Computed values

Within GFN1-xTB (tight binding), hcp Cu (remark: without LO-TO splitting) is found to have a maximum zone-center phonon frequency (no LO-TO splitting) of 148 cm⁻¹.
monoclinic In2Al5P2Sb5 (Cm, No. 8) was studied in PET-OMat-S (machine-learned potential), where its bulk modulus B_0 equals 50 GPa.
Within r2SCAN+D3(BJ), rhombohedral BiSbTe3 (R3m, No. 160) (remark: doubtful: it includes the strain energy of another functional's geometry) is found to have a ΔH_f of -0.19 eV/atom.
Within r²SCAN, monoclinic BaSr2Sn3O6 (C2, No. 5) ((001) biaxial strain, ε = -3.6%) is found to have a volume of 16.8 A^3/atom.
perovskite BaZrS3 (Pnma, No. 62) was studied in HSE06@PBE, where its calculated E_gap equals 1.72 eV. Experiment gives it a band gap of 1.73 eV (perovskite, direct, UV-Vis and photoluminescence).
bcc Nb was studied in GFN1-xTB (tight binding), where its volume equals 19.1 A^3/atom. In experiments on it, the volume is 18.56 Å³/atom (diffraction).
Within RPBE, trigonal MnPtTe2 (P-3m1, No. 164) is found to have a density of electronic states g(E) within roughly 0.2 eV on either side of the Fermi level of 0.566 states/eV per atom, a Fermi-surface average of v_F of 5.763 10⁵ m/s, a spin polarization near the Fermi level of -7.02 % and a largest single-site spin moment (m_max) of 3.788 μB.
trigonal Cu6SeS5 (P3m1, No. 156) (shear strain of +3% between the [0001] and [1-100] directions) was studied in PBEsol, where its calculated E_gap equals 0.00 eV.